Computed values

1. orthorhombic Al4As2PSb (Pmm2, #25), +0.8% uniaxial strain along [100]: PBE calculated E_g 0.83 eV
2. Ba2HfRuO6 (P4/mmm), +0.8% biaxial strain in the (001) plane: HSE03 (remark: not the ground state) calculated E_g 0.00 eV
3. orthorhombic CsPbBr3 (Pnma): PBEsol calculated E_g 2.75 eV
4. orthorhombic InSe (Pnnm, #58), on the lattice of InS: WC (remark: doubtful: the gap is so narrow that the bands may be crossed or inverted) calculated E_g 0.14 eV [experiment: unstrained InSe (phase not stated): band gap = 1.3 eV (300 K)]
5. diopside (CaMgO6Si2) (C2/c, #15), +2% biaxial strain in the (001) plane: PBE0@PBE calculated E_g 7.59 eV
6. Sr2TiSnO6 (I4/m), +2.4% biaxial strain in the (001) plane, other dimensions held: r2SCAN calculated E_g 2.94 eV
7. Sr2GaNbO6 (P4/mmm): HSE06@PBE calculated E_g 2.83 eV [experiment: Sr2GaNbO6 (I4/m): band gap = 3.8 eV (powder, diffuse reflectance)]
8. trigonal CdS2Zn (P3m1, #156), +2% uniaxial strain along [0001]: PBE calculated E_g 1.25 eV